MgZnHgTe₃ (C222₁, orthorhombic) was studied in PET-MAD-S 1.6 (machine-learned potential), where its bulk modulus equals 41 GPa.
NbSi₄C₅ (Imm2, orthorhombic) was studied in MACE-MPA-0 (machine-learned potential), where its bulk modulus equals 194 GPa.
In experiments on YSb (Fm-3m), the bulk modulus is 58 GPa (synchrotron powder X-ray diffraction under pressure). rock-salt yttrium antimonide (Fm-3m, cubic) was studied in LDA, where its bulk modulus equals 69 GPa.
Measurements on AgNO3 (Pbca) find a bulk modulus of 28.8 GPa. Within LDA, silver(I) nitrate (AgNO₃) (R-3c, rhombohedral) is found to have a bulk modulus of 61 GPa.
In₄PAs₃ (Pm, monoclinic) was studied in PET-OMAD-S (machine-learned potential), where its bulk modulus equals 56 GPa.
CsTi₂P₂ (I4/mmm, tetragonal) was studied in MACE-MPA-0 (machine-learned potential), where its bulk modulus equals 32 GPa.
Within PET-OMat-S+D3(BJ) (machine-learned potential), GeSSe (Pc, monoclinic) is found to have a bulk modulus of 23 GPa.
Li₂PbAl (P4/mmm, tetragonal) was studied in PET-OMAD-S (machine-learned potential), where its bulk modulus equals 35 GPa.
When BN (c-BN, F-43m) is measured, the bulk modulus is 377 GPa. boron nitride (BN) (P-6m2, hexagonal) was studied in vdW-DF-C09, where its bulk modulus equals 159 GPa.
BiGa3N4 (Pm) was studied in PET-MAD-S 1.6 (machine-learned potential), where its bulk modulus equals 145 GPa.
In experiments on Si (Fd-3m) at ambient pressure, the bulk modulus is 98 GPa (isothermal). silicon (Si) (pressure: 8 GPa) was studied in PBE, where its bulk modulus equals 119 GPa.
When HfN (Fm-3m) is measured, the bulk modulus is 306 GPa (rock salt, from single-crystal elastic constants). Within PBEsol, rock-salt hafnium mononitride (remark: doubtful) is found to have a bulk modulus of 286 GPa.
Within LDA, Li₆O₂ClBr (P4/mmm, tetragonal) is found to have a bulk modulus of 61 GPa.
As measured, SrTiO3 (Pm-3m) has a bulk modulus of 178.7 GPa (perovskite, isothermal). Within PBEsol, cubic SrTiO3 (Pm-3m) is found to have a bulk modulus of 192 GPa.
Experiment gives Sr (Fm-3m) a bulk modulus of 12 GPa. strontium (Sr) (Fm-3m, cubic) was studied in r²SCAN+D4, where its bulk modulus equals 13 GPa.
Within PBEsol, LISe (LiInSe₂) (P-4m2, tetragonal) is found to have a bulk modulus of 36 GPa.
Measurements on TiO2 (rutile, P42/mnm) find a bulk modulus of 209 GPa (from high-pressure experiments). fluorite TiO2 (Fm-3m) was studied in LDA, where its bulk modulus equals 289 GPa.
Within MACE-MPA-0 (machine-learned potential), Ta₂NbCN₂ (Pm, monoclinic) is found to have a bulk modulus of 271 GPa.
Y₄As₂S₃ (P-6m2, hexagonal) was studied in PET-MAD-S 1.6+D3(BJ) (machine-learned potential), where its bulk modulus equals 71 GPa.
ZrPbSi₂Ge₄ (Pm, monoclinic) was studied in SevenNet-l3i5 (machine-learned potential) (remark: doubtful: it relaxed to a cell whose proportions differ from the given one's by over 8%), where its bulk modulus equals 52 GPa.
InGa₃As₄ (P-43m, cubic) was studied in GFN1-xTB (tight binding), where its bulk modulus equals 61 GPa.
Al2CS (P3m1) (on the lattice of Ga2CS) was studied in PBEsol (remark: doubtful), where its bulk modulus equals 78 GPa.
Within vdW-DF, V₂WMo (Fm-3m, cubic) is found to have a bulk modulus of 225 GPa.
TiTaCSi (R3m, rhombohedral) was studied in PET-OMat-S (machine-learned potential), where its bulk modulus equals 173 GPa.
Within MACE-MPA-0 (machine-learned potential), WAg (Cmmm, orthorhombic) (remark: doubtful: it relaxed to a cell whose proportions differ from the given one's by over 8%) is found to have a bulk modulus of 201 GPa.
Within GFN1-xTB (tight binding), Al4As3P (P3m1) is found to have a bulk modulus of 68 GPa.
In₃AlN₄ (P3m1, trigonal) was studied in GFN1-xTB (tight binding), where its bulk modulus equals 80 GPa.
Within PBEsol, Sn₄SSe₂Te (Pmmm, orthorhombic) is found to have a bulk modulus of 55 GPa.
Within SevenNet-0+D3(BJ) (machine-learned potential), HfTi₂SiO₈ (C2/m, monoclinic) is found to have a bulk modulus of 217 GPa.
YSc4InN6 (P4mm) was studied in PET-OMat-S (machine-learned potential), where its bulk modulus equals 171 GPa.
Within SevenNet-l3i5 (machine-learned potential), Pb2HfRuO6 (C2/m) is found to have a bulk modulus of 175 GPa.
Within PBE, YAl₂N₃ (P-3m1, trigonal) is found to have a bulk modulus of 201 GPa.